First-principles data

Calculations on EuCo2P2 (No. 139) with DFT (PBEsol) yield a mass density of 7.872 g/cm3, a ⟨d_NN⟩ of 2.368 Å, a cell parameter a of 3.805 Å, a c lattice constant of 9.666 Å and an average of the 20 shortest interatomic distances from the Eu site of 3.158 Å. As measured, EuCo2P2 (I4/mmm) has a = 3.76, c = 11.337 Å (ThCr2Si2-type tetragonal, 300 K, powder XRD).
With DFT (r2SCAN), we obtain for TiTaAl (No. 194) a mass density of 8.553 g/cm3, a ⟨d_NN⟩ of 2.674 Å, a cell parameter a of 4.584 Å, a c lattice constant of 5.457 Å and an average of the 14 shortest interatomic distances from the Ta site of 2.942 Å.